Relaxed structures from a DFT study of interstitial C in Bi2Se3 (R-3m)

They can include metastable forms and reference structures, such as a clean host or a free molecule. Learned potentials proposed many of the starting structures, and made any amorphous part.

A periodic cell (Bi38CSe57, charge +2), relaxed in r2SCAN+rVV10:
96
Lattice="-4.1447 9.5717 -9.76 -14.5063 3.5894 0 -4.1447 11.9646 9.76" pbc="T T T"
Se -4.148 9.572 -9.696
Bi -16.573 11.977 -7.765
Bi -12.452 11.965 -7.82
Bi -8.298 11.961 -7.751
Bi -6.215 8.375 -7.743
Se -12.429 14.36 -6.267
Se -8.295 14.373 -6.257
Se -4.14 7.175 -6.215
Se -14.505 10.759 -6.245
Se -10.38 10.779 -6.224
Se -6.214 10.777 -6.213
Se -16.564 14.365 -6.226
Se -10.377 5.972 -3.477
Se -6.223 5.976 -3.493
Se -16.573 9.565 -3.491
Se -12.436 9.572 -3.491
Se -8.297 9.572 -3.492
Se -4.137 9.57 -3.498
Se -14.492 13.166 -3.504
Se -10.359 13.175 -3.487
Se -6.216 13.167 -3.506
Se -16.567 16.762 -3.507
Se -12.407 16.812 -3.453
Se -8.299 16.806 -3.448
Bi -4.148 4.79 -1.952
Bi -6.215 8.381 -1.951
Bi -6.209 15.55 -1.954
Bi -18.648 15.555 -1.956
Bi -14.506 15.558 -1.977
Bi -16.582 19.166 -1.959
Bi -12.432 4.79 -1.907
Bi -8.293 4.781 -1.93
Bi -14.49 8.384 -1.929
Bi -10.365 8.374 -1.932
Bi -16.572 11.957 -1.945
Bi -12.433 11.97 -1.94
Bi -8.287 11.97 -1.946
Bi -10.354 15.564 -1.931
Bi -12.446 19.136 -1.755
Bi -8.242 19.128 -1.76
Se -2.078 3.535 -0.013
Se -10.364 3.581 0.023
Se -6.212 3.587 0.024
Se -12.443 7.179 0.02
Se -8.29 7.18 0.006
Se -4.134 7.173 -0.006
Se -14.507 10.765 0
Se -10.362 10.775 0.004
Se -6.202 10.771 -0.012
Se -16.561 14.375 -0.01
Se -12.44 14.37 0.021
Se -8.277 14.368 0.011
Se -18.643 17.966 -0.015
Se -14.463 17.978 -0.015
Se -16.584 21.535 0.01
Se -20.77 21.561 -0.017
Se -10.367 17.944 0.053
Se -12.447 21.537 0.056
Bi -6.23 5.914 1.894
Bi -10.362 5.988 1.94
Bi -12.435 9.571 1.936
Bi -8.318 9.557 1.88
Bi -4.137 9.551 1.853
Bi -14.505 13.152 1.928
Bi -10.424 13.186 1.889
Bi -6.228 13.189 1.86
Bi -16.546 16.756 1.894
Bi -14.488 5.986 1.996
Bi -16.573 9.595 1.966
Bi -8.298 16.74 1.995
Bi -12.429 16.752 2.002
Bi -18.63 20.33 1.964
Bi -14.508 20.372 1.991
Se -6.208 8.35 3.445
Se -8.311 11.988 3.447
Se -18.591 15.581 3.426
Se -14.503 8.39 3.513
Se -10.35 8.385 3.487
Se -16.591 11.952 3.481
Se -12.432 11.977 3.49
Se -10.37 15.537 3.525
Se -6.21 15.542 3.492
Se -14.533 15.551 3.497
Se -16.6 19.136 3.502
Se -12.458 19.145 3.548
Se -6.205 10.784 5.261
Se -14.496 10.782 6.259
Se -10.299 10.762 6.308
Se -16.623 14.343 6.32
Se -8.248 14.322 6.315
Se -12.429 14.357 6.272
Se -18.688 17.912 6.322
C -6.242 10.763 6.98
Bi -14.49 13.173 7.832
Bi -10.358 13.154 7.833
Bi -6.208 13.21 8.004

A periodic cell (Bi38CSe57, charge +4), relaxed in r2SCAN+rVV10:
96
Lattice="-4.1447 9.5717 -9.76 -14.5063 3.5894 0 -4.1447 11.9646 9.76" pbc="T T T"
Bi -8.319 11.934 -7.827
Bi -16.573 11.963 -7.82
Bi -12.419 11.968 -7.816
Se -4.143 7.213 -6.262
Se -6.24 10.732 -6.262
Se -14.501 10.782 -6.277
Se -10.373 10.756 -6.256
Se -16.572 14.326 -6.255
Se -8.286 14.333 -6.304
Se -12.419 14.354 -6.259
Se -10.368 6.005 -3.489
Se -6.215 6.008 -3.507
Se -16.591 9.576 -3.508
Se -12.442 9.567 -3.506
Se -8.304 9.555 -3.506
Se -4.165 9.589 -3.491
Se -14.517 13.129 -3.527
Se -10.373 13.145 -3.518
Se -6.274 13.158 -3.482
Se -8.349 16.745 -3.497
Se -16.565 16.759 -3.497
Se -12.44 16.772 -3.548
Bi -14.525 8.408 -1.975
Bi -12.475 11.932 -1.958
Bi -8.396 11.924 -2.009
Bi -16.611 11.957 -1.97
Bi -14.5 15.522 -2.017
Bi -18.657 15.608 -1.98
Bi -10.429 15.597 -1.995
Bi -4.166 4.799 -1.941
Bi -8.271 4.851 -1.923
Bi -10.366 8.375 -1.932
Bi -6.21 8.362 -1.943
Bi -6.363 15.529 -1.931
Bi -12.371 19.175 -1.945
Bi -8.282 19.17 -1.898
Bi -16.348 19.089 -1.818
Se -14.502 17.953 -0.067
Se -10.362 3.605 -0.019
Se -6.218 3.601 -0.002
Se -2.086 3.63 0.047
Se -8.305 7.204 0.02
Se -4.139 7.196 0.013
Se -14.516 10.781 -0.009
Se -10.38 10.782 0.019
Se -16.601 14.383 -0.019
Se -12.439 14.36 0
Se -8.315 14.35 0.013
Se -10.343 17.941 -0.033
Se -18.702 17.983 -0.041
Se -20.739 21.522 -0.036
Se -16.578 21.542 -0.018
Se -12.431 21.538 -0.023
Se -12.441 7.223 0.057
Se -6.175 10.759 0.093
Bi -14.535 13.327 1.668
Bi -16.589 9.399 1.834
Bi -12.517 9.415 1.832
Bi -4.342 9.662 1.801
Bi -10.184 13.269 1.798
Bi -14.521 5.867 1.945
Bi -6.227 5.987 1.91
Bi -8.364 9.581 1.946
Bi -16.609 16.808 1.92
Bi -8.239 16.849 1.944
Bi -10.374 20.343 1.91
Bi -18.629 20.374 1.924
Bi -14.504 20.361 1.944
Bi -10.34 5.995 1.993
Bi -6.153 13.257 1.98
Bi -12.377 16.775 1.968
Se -14.533 8.264 3.44
Se -14.515 15.592 3.411
Se -10.42 8.364 3.497
Se -6.245 8.406 3.46
Se -8.308 12.035 3.453
Se -18.652 15.583 3.476
Se -10.33 15.566 3.46
Se -6.203 15.625 3.509
Se -16.581 19.169 3.485
Se -12.431 19.153 3.49
Se -16.196 11.909 3.754
Se -12.889 11.906 3.752
C -14.547 11.522 4.505
Se -14.493 10.793 6.23
Se -6.196 10.806 6.238
Se -18.671 17.973 6.249
Se -10.316 10.772 6.289
Se -16.555 14.41 6.295
Se -12.447 14.408 6.307
Se -8.294 14.379 6.271
Bi -6.225 13.14 7.784
Bi -10.344 13.193 7.847
Bi -16.613 16.78 7.774
Bi -14.471 13.365 7.952
Se -4.151 11.948 9.725

A periodic cell (Bi38CSe57, atomic moments summing to 1.4 μB), relaxed in r2SCAN+rVV10:
96
Lattice="-4.1447 9.5717 -9.76 -14.5063 3.5894 0 -4.1447 11.9646 9.76" pbc="T T T"
Se -18.643 13.172 -9.656
Bi -16.567 11.954 -7.779
Bi -12.442 11.96 -7.829
Bi -8.3 11.975 -7.782
Bi -6.23 8.369 -7.749
Se -12.431 14.369 -6.288
Se -8.31 14.391 -6.273
Se -4.144 7.158 -6.228
Se -14.489 10.753 -6.25
Se -10.381 10.77 -6.242
Se -6.222 10.786 -6.228
Se -16.569 14.371 -6.247
Se -6.219 5.942 -3.481
Se -10.378 5.956 -3.477
Se -16.582 9.531 -3.487
Se -12.46 9.555 -3.479
Se -8.304 9.569 -3.486
Se -4.147 9.572 -3.498
Se -14.51 13.176 -3.504
Se -10.376 13.177 -3.496
Se -6.236 13.198 -3.495
Se -16.58 16.785 -3.509
Se -12.391 16.833 -3.483
Se -8.337 16.842 -3.453
Bi -6.217 8.363 -1.95
Bi -16.578 11.956 -1.953
Bi -18.652 15.575 -1.96
Bi -14.483 15.597 -1.967
Bi -10.375 15.57 -1.952
Bi -16.544 19.17 -1.95
Bi -4.137 4.728 -1.939
Bi -12.445 4.777 -1.918
Bi -8.296 4.761 -1.925
Bi -14.523 8.332 -1.923
Bi -10.38 8.366 -1.937
Bi -12.457 11.971 -1.947
Bi -8.296 11.977 -1.947
Bi -6.243 15.598 -1.943
Bi -12.341 19.203 -1.817
Bi -8.389 19.202 -1.789
Se -6.218 10.765 -0.051
Se -16.57 14.361 -0.06
Se -10.368 3.577 0.034
Se -6.217 3.552 -0.008
Se -2.079 3.587 0.049
Se -12.448 7.179 0.016
Se -8.302 7.17 -0.026
Se -4.138 7.155 -0.042
Se -14.518 10.759 -0.021
Se -10.38 10.766 -0.034
Se -12.483 14.384 -0.036
Se -8.292 14.377 -0.018
Se -18.652 17.973 -0.039
Se -14.489 17.968 -0.002
Se -16.597 21.53 0.017
Se -10.373 17.927 0.081
Se -20.727 21.53 0.057
Se -12.463 21.543 0.087
Bi -4.129 9.562 1.847
Bi -6.222 13.18 1.846
Bi -6.228 5.944 1.87
Bi -10.372 5.98 1.927
Bi -16.587 9.568 1.918
Bi -12.443 9.573 1.911
Bi -8.316 9.562 1.854
Bi -14.524 13.155 1.908
Bi -10.413 13.183 1.858
Bi -16.548 16.773 1.857
Bi -18.659 20.339 1.926
Bi -14.506 6.004 1.975
Bi -12.459 16.737 1.967
Bi -8.287 16.733 1.972
Bi -14.538 20.336 1.977
Se -6.222 8.332 3.385
Se -8.354 11.995 3.377
Se -18.604 15.576 3.378
Se -14.506 8.414 3.498
Se -10.355 8.392 3.461
Se -16.602 11.983 3.461
Se -12.44 11.975 3.455
Se -14.547 15.534 3.479
Se -10.381 15.52 3.493
Se -6.211 15.512 3.485
Se -16.598 19.107 3.497
Se -12.465 19.122 3.531
Se -6.211 10.805 5.291
Se -14.509 10.793 6.279
Se -10.287 10.771 6.283
Se -12.46 14.332 6.285
Se -8.255 14.263 6.307
Se -16.659 14.357 6.321
Se -18.692 17.866 6.321
C -6.213 10.77 7.102
Bi -10.37 13.146 7.824
Bi -14.55 13.164 7.849
Bi -6.222 13.048 7.976

A periodic cell (Bi38CSe57, charge -2), relaxed in r2SCAN+rVV10:
96
Lattice="-4.1447 9.5717 -9.76 -14.5063 3.5894 0 -4.1447 11.9646 9.76" pbc="T T T"
Bi -16.591 12.187 -7.954
Bi -8.224 11.923 -7.893
Bi -12.377 11.913 -7.713
Se -4.153 7.275 -6.385
Se -6.11 10.699 -6.393
Se -10.235 10.715 -6.251
Se -8.216 14.279 -6.29
Se -14.344 10.732 -6.188
Se -16.408 14.433 -6.206
Se -12.324 14.361 -6.219
Se -8.308 16.521 -3.595
Se -6.139 6.064 -3.476
Se -12.368 9.526 -3.457
Se -16.515 9.569 -3.456
Se -8.176 9.601 -3.47
Se -4.057 9.591 -3.465
Se -14.456 13.136 -3.455
Se -10.35 13.076 -3.481
Se -6.161 13.158 -3.473
Se -12.446 16.724 -3.482
Se -16.56 16.789 -3.463
Se -10.315 6.024 -3.388
Bi -8.347 19.014 -2.089
Bi -4.138 4.798 -1.914
Bi -8.272 4.86 -1.95
Bi -14.471 8.363 -1.891
Bi -10.277 8.365 -1.929
Bi -6.131 8.405 -1.897
Bi -12.39 11.915 -1.894
Bi -16.53 11.956 -1.898
Bi -8.256 11.953 -1.903
Bi -14.5 15.544 -1.914
Bi -10.368 15.501 -1.947
Bi -18.616 15.584 -1.905
Bi -6.228 15.556 -1.936
Bi -12.481 19.143 -1.943
Bi -16.601 19.182 -1.895
Bi -12.451 4.786 -1.434
Se -8.999 21.132 -0.242
Se -2.001 3.519 -0.027
Se -6.144 3.595 0.009
Se -8.184 7.224 0.039
Se -4.087 7.188 0.022
Se -14.466 10.759 0.046
Se -10.296 10.827 0.041
Se -6.183 10.814 0.031
Se -12.457 14.328 0
Se -16.563 14.351 0.015
Se -8.279 14.392 -0.004
Se -10.465 17.846 -0.031
Se -14.557 17.936 -0.012
Se -18.664 17.965 -0.002
Se -12.568 21.5 -0.033
Se -20.811 21.613 -0.037
Se -16.609 21.563 0.025
Se -10.16 3.643 0.081
Se -12.285 7.334 0.086
C -13.68 4.069 0.448
Bi -14.304 5.853 1.821
Bi -6.134 5.954 1.919
Bi -8.255 9.61 1.935
Bi -4.134 9.563 1.932
Bi -14.519 13.173 1.949
Bi -10.361 13.206 1.922
Bi -6.223 13.212 1.934
Bi -12.5 16.731 1.932
Bi -16.627 16.757 1.932
Bi -8.317 16.814 1.888
Bi -14.553 20.314 1.943
Bi -10.228 6.041 2.016
Bi -16.471 9.535 1.992
Bi -10.538 20.236 2.03
Bi -18.67 20.431 1.981
Bi -12.435 9.635 2.056
Se -10.289 8.439 3.548
Se -6.181 8.357 3.483
Se -16.587 11.963 3.5
Se -8.293 12.02 3.49
Se -12.406 12.088 3.53
Se -14.589 15.54 3.504
Se -18.683 15.561 3.491
Se -10.394 15.629 3.469
Se -6.258 15.614 3.484
Se -16.663 19.128 3.494
Se -14.438 8.541 3.589
Se -12.643 19.024 3.583
Se -6.326 10.731 6.187
Se -8.491 14.483 6.179
Se -14.523 10.842 6.305
Se -10.405 10.805 6.284
Se -12.516 14.425 6.289
Se -16.647 14.462 6.46
Se -18.598 17.876 6.455
Bi -6.358 13.207 7.679
Bi -10.419 13.221 7.83
Bi -14.545 13.198 7.879

A periodic cell (Bi38CSe57, charge -1, atomic moments summing to 0.7 μB), relaxed in r2SCAN+rVV10:
96
Lattice="-4.1447 9.5717 -9.76 -14.5063 3.5894 0 -4.1447 11.9646 9.76" pbc="T T T"
Bi -12.451 11.928 -7.88
Bi -16.586 11.967 -7.831
Bi -8.318 11.965 -7.847
Se -4.147 7.19 -6.272
Se -14.513 10.791 -6.287
Se -10.382 10.794 -6.288
Se -6.225 10.786 -6.301
Se -12.459 14.345 -6.314
Se -16.597 14.391 -6.321
Se -8.31 14.371 -6.308
Se -16.604 17.231 -4.377
Se -10.376 5.983 -3.494
Se -6.243 5.985 -3.506
Se -16.592 9.567 -3.505
Se -12.446 9.598 -3.489
Se -8.305 9.61 -3.509
Se -4.118 9.595 -3.499
Se -14.549 13.183 -3.481
Se -10.372 13.185 -3.476
Se -6.137 13.169 -3.47
Se -8.355 16.732 -3.464
Se -12.543 16.737 -3.445
C -16.576 16.58 -2.603
Bi -16.591 18.909 -2.085
Bi -6.22 8.397 -1.964
Bi -16.598 11.943 -1.964
Bi -8.242 11.997 -1.952
Bi -8.304 4.768 -1.947
Bi -4.175 4.781 -1.949
Bi -14.512 8.379 -1.942
Bi -10.362 8.393 -1.946
Bi -12.453 11.992 -1.937
Bi -10.437 15.561 -1.914
Bi -6.253 15.552 -1.925
Bi -12.435 19.136 -1.927
Bi -8.304 19.132 -1.924
Bi -18.513 15.537 -1.847
Bi -14.652 15.529 -1.825
Se -8.293 7.175 -0.056
Se -10.375 3.588 -0.023
Se -6.227 3.598 -0.014
Se -2.099 3.596 -0.042
Se -12.446 7.185 -0.038
Se -4.216 7.212 -0.048
Se -14.517 10.784 -0.018
Se -10.374 10.784 -0.029
Se -6.242 10.763 -0.002
Se -8.336 14.349 0.029
Se -10.356 17.937 0.035
Se -18.676 17.985 0.033
Se -20.735 21.53 0.014
Se -16.583 21.481 -0.022
Se -12.433 21.542 0.007
Se -16.593 14.299 0.084
Se -12.418 14.313 0.088
Se -14.484 17.971 0.059
Bi -16.659 9.604 1.843
Bi -12.436 9.596 1.848
Bi -14.537 5.983 1.872
Bi -10.356 5.977 1.87
Bi -6.253 5.974 1.905
Bi -8.248 9.613 1.856
Bi -10.368 13.17 1.941
Bi -6.232 13.177 1.923
Bi -8.309 16.745 1.937
Bi -16.594 16.764 1.94
Bi -12.443 16.751 1.939
Bi -18.662 20.334 1.904
Bi -14.519 20.336 1.907
Bi -10.371 20.336 1.926
Bi -4.186 9.563 1.96
Bi -14.497 13.145 1.982
Se -14.619 8.416 3.359
Se -10.317 8.398 3.375
Se -6.263 8.357 3.484
Se -16.625 11.941 3.479
Se -12.437 11.916 3.505
Se -8.261 11.94 3.481
Se -10.359 15.545 3.51
Se -18.667 15.558 3.486
Se -14.519 15.554 3.503
Se -6.219 15.555 3.483
Se -16.586 19.153 3.486
Se -12.437 19.156 3.483
Se -14.647 10.773 6.268
Se -10.253 10.776 6.27
Se -6.209 10.751 6.277
Se -16.595 14.341 6.284
Se -12.451 14.315 6.272
Se -8.302 14.352 6.274
Se -18.662 17.948 6.27
Bi -14.521 13.103 7.83
Bi -10.374 13.11 7.824
Bi -6.229 13.155 7.82
Bi -16.586 16.737 7.819
Se -4.158 11.959 9.743

A periodic cell (Bi38CSe57, charge +1, atomic moments summing to 0.7 μB), relaxed in r2SCAN+rVV10:
96
Lattice="-4.1447 9.5717 -9.76 -14.5063 3.5894 0 -4.1447 11.9646 9.76" pbc="T T T"
Se -4.147 9.573 -9.686
Bi -16.565 11.964 -7.776
Bi -12.446 11.96 -7.822
Bi -8.296 11.962 -7.766
Bi -6.22 8.366 -7.749
Se -12.428 14.365 -6.279
Se -8.298 14.373 -6.273
Se -4.137 7.168 -6.223
Se -14.497 10.758 -6.246
Se -10.377 10.774 -6.232
Se -6.215 10.778 -6.224
Se -16.565 14.372 -6.241
Se -10.382 5.964 -3.478
Se -6.227 5.961 -3.489
Se -16.577 9.554 -3.493
Se -12.45 9.563 -3.49
Se -8.302 9.572 -3.489
Se -4.144 9.574 -3.498
Se -14.504 13.175 -3.505
Se -10.372 13.179 -3.497
Se -6.228 13.186 -3.498
Se -16.576 16.78 -3.51
Se -12.409 16.825 -3.465
Se -8.32 16.822 -3.454
Bi -6.218 8.375 -1.952
Bi -8.297 11.98 -1.951
Bi -18.648 15.57 -1.958
Bi -14.495 15.581 -1.967
Bi -16.567 19.165 -1.951
Bi -12.442 4.782 -1.911
Bi -8.301 4.774 -1.929
Bi -4.143 4.771 -1.949
Bi -14.509 8.362 -1.93
Bi -10.375 8.373 -1.935
Bi -16.577 11.963 -1.948
Bi -12.448 11.975 -1.948
Bi -10.368 15.573 -1.946
Bi -6.231 15.58 -1.947
Bi -12.391 19.186 -1.779
Bi -8.313 19.173 -1.773
Se -2.082 3.521 -0.017
Se -10.366 3.583 0.029
Se -6.216 3.581 0.013
Se -12.447 7.18 0.016
Se -8.295 7.181 -0.008
Se -4.136 7.166 -0.021
Se -14.512 10.754 -0.017
Se -10.373 10.77 -0.016
Se -6.211 10.77 -0.032
Se -16.576 14.362 -0.03
Se -12.475 14.378 -0.017
Se -8.287 14.38 -0.011
Se -18.643 17.973 -0.03
Se -14.485 17.967 0.004
Se -20.723 21.532 0.042
Se -16.586 21.535 0.013
Se -10.368 17.93 0.073
Se -12.455 21.537 0.066
Bi -6.228 5.92 1.872
Bi -10.361 5.99 1.931
Bi -16.578 9.588 1.939
Bi -12.432 9.58 1.921
Bi -8.32 9.574 1.866
Bi -4.134 9.568 1.857
Bi -14.506 13.16 1.912
Bi -10.408 13.193 1.872
Bi -6.227 13.191 1.855
Bi -16.551 16.77 1.882
Bi -18.648 20.337 1.94
Bi -14.49 5.993 1.983
Bi -12.445 16.742 1.982
Bi -8.286 16.739 1.982
Bi -14.527 20.346 1.99
Se -6.219 8.337 3.416
Se -8.337 12.012 3.399
Se -18.619 15.577 3.415
Se -14.506 8.399 3.498
Se -10.353 8.395 3.474
Se -16.593 11.952 3.467
Se -12.434 11.98 3.47
Se -14.537 15.534 3.491
Se -10.372 15.528 3.51
Se -6.206 15.528 3.492
Se -16.595 19.116 3.507
Se -12.46 19.131 3.539
Se -6.222 10.677 5.28
Se -14.504 10.789 6.269
Se -10.286 10.773 6.299
Se -16.645 14.349 6.322
Se -12.447 14.345 6.281
Se -8.254 14.304 6.312
Se -18.695 17.886 6.32
C -6.201 10.71 7.044
Bi -14.524 13.164 7.848
Bi -10.37 13.15 7.827
Bi -6.221 13.134 7.976

A periodic cell (Bi38CSe57, charge +3, atomic moments summing to 0.6 μB), relaxed in r2SCAN+rVV10:
96
Lattice="-4.1447 9.5717 -9.76 -14.5063 3.5894 0 -4.1447 11.9646 9.76" pbc="T T T"
Bi -6.165 8.463 -7.775
Bi -16.61 12.015 -7.84
Bi -12.397 11.986 -7.794
Bi -8.249 12.063 -7.812
Se -4.156 7.21 -6.272
Se -14.532 10.786 -6.34
Se -10.34 10.796 -6.291
Se -6.205 10.832 -6.251
Se -16.585 14.379 -6.276
Se -12.446 14.366 -6.269
Se -8.293 14.394 -6.256
Se -10.323 5.995 -3.497
Se -6.198 6.006 -3.529
Se -16.574 9.613 -3.482
Se -12.445 9.628 -3.473
Se -8.296 9.598 -3.502
Se -4.157 9.586 -3.526
Se -14.514 13.181 -3.494
Se -10.363 13.179 -3.503
Se -6.232 13.159 -3.515
Se -16.582 16.736 -3.509
Se -12.45 16.727 -3.502
Se -8.312 16.753 -3.503
Bi -8.229 4.821 -1.958
Bi -6.219 8.379 -1.969
Bi -16.606 12.004 -1.965
Bi -6.247 15.535 -1.968
Bi -18.669 15.563 -1.967
Bi -16.625 19.098 -1.955
Bi -12.543 19.094 -2.003
Bi -8.295 19.175 -1.983
Bi -12.231 4.733 -1.859
Bi -4.137 4.81 -1.926
Bi -10.35 8.411 -1.929
Bi -12.424 12.019 -1.927
Bi -8.297 11.974 -1.938
Bi -14.522 15.544 -1.926
Bi -10.354 15.535 -1.942
Bi -14.494 8.563 -1.839
Se -10.375 3.599 -0.068
Se -6.215 3.573 -0.027
Se -2.09 3.562 -0.038
Se -4.156 7.149 -0.033
Se -12.439 7.181 -0.026
Se -8.292 7.176 -0.025
Se -14.515 10.807 0.007
Se -10.369 10.781 -0.002
Se -6.223 10.773 0.01
Se -16.596 14.374 0.026
Se -12.449 14.388 0.031
Se -8.289 14.374 0.019
Se -18.67 17.946 -0.023
Se -14.533 17.968 0.029
Se -20.757 21.55 -0.018
Se -16.595 21.53 0.005
Se -12.473 21.525 0.024
Se -10.318 17.931 0.095
Bi -18.691 20.47 1.697
Bi -8.483 16.84 1.827
Bi -14.345 20.45 1.824
Bi -14.491 6.016 1.916
Bi -10.369 6.009 1.938
Bi -6.238 5.984 1.915
Bi -4.164 9.483 1.922
Bi -16.574 9.572 1.938
Bi -12.43 9.577 1.945
Bi -8.313 9.557 1.928
Bi -6.22 13.039 1.897
Bi -10.38 13.167 1.926
Bi -16.67 16.649 1.901
Bi -14.511 13.174 1.979
Bi -12.523 16.756 1.958
Se -6.242 8.348 3.487
Se -14.505 8.382 3.489
Se -10.373 8.368 3.501
Se -16.588 11.938 3.498
Se -8.294 11.948 3.479
Se -12.433 11.961 3.502
Se -18.681 15.447 3.477
Se -14.57 15.56 3.515
Se -10.4 15.586 3.477
Se -12.453 19.215 3.469
Se -5.869 15.428 3.699
Se -17.028 19.035 3.702
C -18.702 18.765 4.529
Se -14.515 10.732 6.229
Se -10.378 10.737 6.242
Se -8.354 14.333 6.246
Se -16.568 14.352 6.25
Se -12.446 14.362 6.217
Se -6.276 10.738 6.263
Se -18.656 18.044 6.276
Bi -14.505 13.125 7.748
Bi -6.347 13.118 7.792
Bi -10.426 13.193 7.767
Se -4.197 11.991 9.712

A periodic cell (Bi38CSe57, charge +4), relaxed in r2SCAN+rVV10:
96
Lattice="-4.1447 9.5717 -9.76 -14.5063 3.5894 0 -4.1447 11.9646 9.76" pbc="T T T"
Bi -12.49 11.929 -7.811
Bi -8.251 11.921 -7.803
Bi -16.599 11.989 -7.836
Se -4.136 7.194 -6.285
Se -14.537 10.771 -6.268
Se -10.346 10.803 -6.262
Se -6.185 10.761 -6.275
Se -12.447 14.321 -6.302
Se -8.291 14.307 -6.304
Se -16.587 14.358 -6.281
Se -10.371 6.01 -3.474
Se -6.241 6.005 -3.504
Se -16.567 9.615 -3.479
Se -12.415 9.606 -3.481
Se -8.3 9.593 -3.486
Se -4.136 9.575 -3.477
Se -6.211 13.15 -3.496
Se -14.502 13.165 -3.464
Se -10.372 13.184 -3.467
Se -16.565 16.748 -3.456
Se -12.486 16.706 -3.452
Se -8.256 16.713 -3.464
Bi -8.309 4.813 -1.967
Bi -4.148 4.853 -1.989
Bi -6.225 8.402 -1.963
Bi -8.288 11.971 -1.954
Bi -14.568 15.539 -1.972
Bi -12.423 4.813 -1.898
Bi -14.465 8.439 -1.909
Bi -10.357 8.387 -1.939
Bi -16.579 11.961 -1.916
Bi -12.42 11.963 -1.944
Bi -18.695 15.527 -1.936
Bi -6.192 15.523 -1.941
Bi -10.329 15.573 -1.931
Bi -12.488 19.108 -1.942
Bi -8.097 19.081 -1.867
Bi -16.63 19.171 -1.915
Se -2.077 3.591 -0.05
Se -10.354 3.59 -0.009
Se -12.432 7.191 -0.007
Se -8.276 7.2 0.031
Se -4.167 7.186 0.024
Se -14.515 10.805 0.029
Se -10.354 10.794 0.032
Se -6.227 10.777 -0.017
Se -8.312 14.358 0.019
Se -10.407 17.974 -0.029
Se -20.735 21.546 -0.041
Se -16.552 21.535 0.005
Se -12.434 21.507 -0.037
Se -6.215 3.685 0.084
Se -12.361 14.332 0.131
Se -16.611 14.387 0.082
Se -18.641 17.918 0.055
Se -14.511 17.934 0.058
Bi -8.407 9.515 1.798
Bi -4.123 9.518 1.77
Bi -6.253 13.26 1.784
Bi -6.241 5.787 1.852
Bi -14.497 5.971 1.922
Bi -10.394 5.964 1.917
Bi -12.483 9.564 1.927
Bi -10.528 13.231 1.857
Bi -8.307 16.786 1.926
Bi -16.379 16.865 1.861
Bi -10.338 20.351 1.922
Bi -16.573 9.58 1.965
Bi -14.554 13.157 1.979
Bi -12.366 16.823 2.008
Bi -18.62 20.346 1.966
Bi -14.451 20.429 1.958
Se -10.378 8.366 3.444
Se -6.225 15.57 3.434
Se -14.507 8.357 3.483
Se -16.627 11.942 3.476
Se -12.459 11.976 3.476
Se -14.495 15.607 3.486
Se -10.345 15.567 3.488
Se -16.547 19.174 3.468
Se -12.404 19.204 3.509
Se -4.574 11.731 3.65
Se -6.254 8.844 3.694
Se -7.905 11.732 3.689
C -6.238 10.772 4.229
Se -6.197 10.795 6.242
Se -14.495 10.767 6.296
Se -10.418 10.791 6.293
Se -16.53 14.353 6.303
Se -12.412 14.385 6.295
Se -8.3 14.411 6.307
Se -18.636 18.024 6.298
Bi -10.344 13.136 7.83
Bi -14.447 13.198 7.853
Bi -6.176 13.382 7.894
Se -4.15 11.963 9.726

A periodic cell (Bi20CSe30, charge +4), relaxed in r2SCAN+rVV10:
51
Lattice="-10.3616 3.5894 0 -4.1447 -4.7858 -9.76 -6.217 -5.9823 9.76" pbc="T T T"
Se -14.5 -1.212 -9.738
Bi -12.412 -2.582 -7.891
Bi -8.314 -2.436 -7.811
Se -6.193 -3.562 -6.302
Se -14.46 -3.559 -6.238
Se -10.349 -3.602 -6.236
Se -12.447 -4.803 -3.554
Se -8.265 -4.801 -3.56
Se -10.356 -1.179 -3.557
Se -16.607 -4.804 -3.543
Se -14.5 -1.172 -3.535
Se -6.179 -1.201 -3.524
Bi -14.534 -6.014 -2.075
Bi -12.438 -2.383 -2.09
Bi -8.283 -2.428 -2.07
Bi -18.67 -5.96 -1.962
Bi -10.389 -6.014 -1.975
Bi -6.257 -5.982 -2.032
Bi -4.178 -2.409 -1.869
Bi -10.279 1.169 -1.916
Se -8.283 -7.158 -0.082
Se -16.563 -7.191 -0.02
Se -12.448 -7.131 -0.004
Se -6.245 -3.59 0.007
Se -10.37 -3.512 -0.013
Se -4.161 -0.007 0.023
Se -14.394 -3.649 0.063
Se -12.534 -0.084 0.107
Se -8.25 0.052 0.146
Bi -10.532 -8.454 1.661
Bi -16.456 -4.91 1.664
Bi -8.315 -4.566 1.656
Bi -12.554 -4.685 1.847
Bi -14.356 -1.054 1.89
Bi -10.339 -1.194 2.033
Bi -6.145 -1.204 2.003
Bi -2.045 -1.187 1.985
Se -14.531 -5.942 3.415
C -8.292 -7.152 3.522
Se -6.68 -6.223 3.534
Se -12.468 -2.377 3.499
Se -8.269 -2.419 3.485
Se -4.081 -2.391 3.549
Se -9.914 -6.231 3.576
Se -18.658 -5.445 3.553
Se -10.367 -3.659 6.225
Se -14.561 -3.637 6.265
Se -6.248 -3.617 6.265
Se -8.273 -7.215 6.535
Bi -12.398 -4.818 7.784
Bi -8.309 -4.756 7.891
